Calculated properties

r2SCAN predicts that F4FeK [Cmc2_1, orthorhombic] has a V/N of 15 A^3/atom. When F4FeK (Pmn21) is measured, the volume is 15.11 Å³/atom (diffraction).

r2SCAN gives CuI2Na4O2 [Ibam, orthorhombic] a V/N of 24 A^3/atom.

r2SCAN gives BeLaPt2 [Cmcm, orthorhombic] a V/N of 18 A^3/atom.

r2SCAN gives AuGaSc [Pnma, orthorhombic] a V/N of 18 A^3/atom.

PBE gives As6Hf4Ru7 [Im-3m, cubic] a V/N of 16 A^3/atom.

HSE06 gives TeTl [I4/mcm, tetragonal] a V/N of 34 A^3/atom. Measurements on TeTl (P42/nmc) find a volume of 31.97 Å³/atom (diffraction).

HSE06 gives CsK2Lu3O6 [C2/m] a V/N of 16 A^3/atom.

PBE predicts that TlCaI3 [R3c] has a V/N of 45 A^3/atom.

r2SCAN gives CaFe2O6Pt [Pbca, orthorhombic] a V/N of 12 A^3/atom.

r2SCAN+rVV10 predicts that Bi2Br9Rb3 [P321, trigonal] has a V/N of 37 A^3/atom.

r2SCAN gives Ca3Ge4Ru4 [I-43m, cubic] a V/N of 20 A^3/atom.

PBE predicts that K6O5 [C2/m, monoclinic] has a V/N of 21 A^3/atom.

PBE predicts that Ru3Ta2V [C2/m, monoclinic] has a V/N of 15 A^3/atom.

r2SCAN predicts that ErK3O3 [C2/m, monoclinic] has a V/N of 21 A^3/atom.

r2SCAN+U predicts that NaFe5O8 [F-43m] has a V/N of 11 A^3/atom.

PBE predicts that WNiBe [Pnma] has a V/N of 11 A^3/atom.